formula & space group & case & method & remark & result & experiment \\
\hline
greenockite (cadmium(II) sulfide) & - & +4.5% biaxial strain parallel to (0001), zero out-of-plane strain & PBEsol+D3 & - & energy difference ΔE with respect to the unstrained lattice 42.58 meV/atom; ⟨σ∥⟩ (tension positive) 5.641 GPa & - \\
SrNiCl6 & R-3m & - & vdW-DF2 & doubtful: the gap is so narrow that the bands may be crossed or inverted & calculated lowest direct bandgap 0.029 eV & - \\
L10 CuPd & - & - & HSE06 hybrid DFT & - & formation energy from the elements -0.2 eV/atom & CuPd (Pm-3m): formation enthalpy -25.3 kJ/mol \\
F₂OTe & Pca2₁ & - & HSE06+D3(BJ) & - & volume per atom 16 A^3/atom & F2OTe (P21): volume 15.07 Å³/atom (diffraction) \\